First-principles data

rhombohedral trinickel disulphide by SevenNet-l3i5 (machine-learned potential) -> volume per atom 13.4 Å^3/atom [measured: volume = 13.60 Å³/atom (diffraction)]
AlGa₃N₄ in P4̄3m by PET-OMat-S (machine-learned potential) -> volume per atom 11.5 Å^3/atom